{"formula": "Hf2CoCu", "sg": "#123", "case": "neutral Cu-site vacancy, 32-atom cell, from the pure elements", "xc": "PBEsol", "ΔEf [eV]": 0.95}
{"formula": "HfPtSSe3", "sg": "Pm", "case": "sheet, 1 layer", "xc": "LDA", "remark": "doubtful", "ionization potential [eV]": 5.56}
{"formula": "ZnTlGaO4", "sg": "#160", "xc": "HSE06@PBE", "calculated maximum bandgap in the neighbourhood of the Fermi energy [eV]": 2.015, "calculated highest occupied to lowest unoccupied eigenvalue gap [eV]": 2.015}
{"formula": "beta-magnesium chloride", "sg": "#164", "case": "free-standing 2D crystal, 3 layers", "xc": "rSCAN", "ionization potential [eV]": 8.51}
{"formula": "Si3C5", "sg": "P-43m", "case": "Al substituting for C (next to 1 C), 1 in 40", "xc": "r2SCAN", "remark": "doubtful", "M_tot per cell [μB]": 0.998}
{"formula": "molybdenum disulphide (MoS2)", "case": "free-standing 2D crystal", "xc": "HSE06", "calculated band gap Eg [eV]": 2.31}
{"formula": "Ti2CN (110)", "sg": "#123", "case": "8.5 Å film", "xc": "PET-MAD-S 1.6 (machine-learned potential)", "surface energy per unit area [J/m^2]": 1.61}
{"formula": "ZrTa2Nb3N6", "sg": "#8", "case": "neutral Zr-on-Ta antisite (site 1 of 2), 36-atom cell, from the pure elements", "xc": "r2SCAN", "ΔEf [eV]": -1.07}
{"formula": "ilmenite-type ZnSnO3", "sg": "R-3", "case": "Bi substituting for Sn, 1 in 8", "xc": "MACE-MPA-0 (machine-learned potential)", "ΔE_sub [eV]": 2.32}
{"formula": "Cd8SeS3Te4", "sg": "P3m1", "xc": "PBEsol", "mixing energy relative to Cd2SeTe and Cd2STe in the P3m1 structure [meV atom⁻¹]": -0.107}
{"formula": "wurtzite zinc sulphide", "sg": "#186", "case": "neutral Zn-site vacancy, under -1% of biaxial strain in the (0001) plane, 36-atom cell, Zn-rich", "xc": "PET-OMat-S+D3(BJ) (machine-learned potential)", "ΔEf [eV]": 4.17}
{"formula": "tetragonal lithium metaborate", "measured": "LiBO2 (P21/c): optical gap 7.56 eV (vacuum-UV transmission cutoff)", "xc": "r2SCAN", "calculated maximum bandgap in the neighbourhood of the Fermi energy [eV]": 8.097, "calculated highest occupied to lowest unoccupied eigenvalue gap [eV]": 8.097}
{"formula": "CsCrS2", "sg": "#166", "xc": "r2SCAN", "a-axis lattice constant [Å]": 3.719, "c [Å]": 23.17, "crystallographic density Dx [g/cm3]": 4.471, "⟨dNN⟩ [Å]": 2.706, "shortest nearest-neighbor distance [Å]": 2.477}
{"formula": "LaZrBr2", "sg": "R3m", "xc": "PBE+D3(BJ)", "ΔHf [eV atom⁻¹]": -1.10}
{"formula": "Si2P2O", "sg": "#36", "xc": "LDA", "electron effective mass m* [mₑ]": 0.48}
{"formula": "MgTaNbO6", "sg": "#113", "xc": "LDA", "calculated minimum direct energy gap [eV]": 2.429}
{"formula": "ferroelectric lithium niobate (11-20)", "case": "5.2 Å film", "xc": "PBEsol", "ionization potential [eV]": 6.79}
{"formula": "Sr3Zn4Sb4", "sg": "#12", "case": "neutral Sr-site vacancy (17-fold site), 33-atom cell, from the pure elements", "xc": "PET-OMAD-S (machine-learned potential)", "ΔEf [eV]": 2.02}
{"formula": "Zr3GeO8", "sg": "#121", "case": "substitutional vanadium on the Zr site (4-fold site), 16.7% V", "xc": "PBE", "a-axis lattice constant [Å]": 4.997, "c [Å]": 10.62, "⟨dNN⟩ (dopant site, 4-fold coordination) [Å]": 1.860, "ΔV_atom/V_atom [%]": -1.716}
{"formula": "SnSi2 (110)", "sg": "#74", "case": "3.9 Å film, hydrogen-capped", "xc": "PET-OMAD-S (machine-learned potential)", "γ (relative to bulk and molecular H2) [J/m^2]": 0.221}
{"formula": "SnGeSe2", "sg": "Pmc21", "case": "sheet, 1 layer", "xc": "rev-vdW-DF2", "electron effective mass m* [mₑ]": 0.24}
{"formula": "Sn4S7Se", "sg": "#160", "case": "neutral S-on-Sn antisite (next to 5 S and 1 Se), 24-atom cell", "xc": "HSE06@PBE", "calculated maximum bandgap in the neighbourhood of the Fermi energy [eV]": 1.457, "calculated highest occupied to lowest unoccupied eigenvalue gap [eV]": 1.457}
{"formula": "zincite (zinc oxide)", "case": "substitutional Mg on the Zn site, 25% Mg", "measured": "undoped ZnO (hexagonal, P63mc): band gap 3.3 eV", "xc": "HSEsol", "calculated maximum bandgap in the neighbourhood of the Fermi energy [eV]": 2.720, "calculated highest occupied to lowest unoccupied eigenvalue gap [eV]": 2.720}
{"formula": "Pb3ZrTi2O9", "sg": "#99", "case": "neutral O-site vacancy (site 6 of 6), 30-atom cell", "xc": "PBE", "average outward breathing displacement of the defect's nearest neighbours [Å]": 0.115, "greatest distance moved by any host atom [Å]": 0.271}
{"formula": "MoWReS6", "sg": "#8", "xc": "rev-vdW-DF2", "mixing energy relative to Mo2ReS6 and W2ReS6 in the Cm structure [meV atom⁻¹]": -0.296}
{"formula": "Ti2AlC MAX phase", "xc": "AM05", "electronic density of states near the Fermi level (within about 0.4 eV) [states/eV per atom]": 0.384}
{"formula": "chalcopyrite copper indium telluride", "measured": "formation enthalpy -107.1 kJ/mol, or -0.2775 eV/atom", "xc": "RPBE", "ΔHf [eV atom⁻¹]": -0.26}
{"formula": "Pb3Si2C", "sg": "#119", "case": "neutral Pb-site vacancy (next to 4 Si), 30-atom cell, from the pure elements", "xc": "LDA", "ΔEf [eV]": -0.19}
{"formula": "HfSeS", "sg": "Cm", "xc": "PET-OMat-S+D3(BJ) (machine-learned potential)", "isotropic shear modulus μ (Hill approximation) [GPa]": 28.11, "VRH Young's modulus [GPa]": 68.19, "mixing energy relative to HfSe2 and HfS2 in the P-3m1 structure [meV atom⁻¹]": 3.143, "ν (Hill average)": 0.213}
{"formula": "rocksalt magnesium oxide", "measured": "band gap 7.5 eV (cubic)", "xc": "PBEsol", "calculated minimum direct energy gap [eV]": 4.634}
{"formula": "Fe2Mn (001)", "sg": "#139", "case": "15.9 Å film", "xc": "r2SCAN", "remark": "doubtful", "electronic density of states near the Fermi level (within about 0.2 eV) [states/eV per atom]": 0.796, "degree of spin polarisation around EF [%]": -17.62, "highest spin magnetic moment among all atomic sites [μB]": 2.925}
{"formula": "ScAlN2 (11-20)", "sg": "#156", "case": "6.7 Å film", "xc": "PBE", "electron affinity [eV]": 2.18}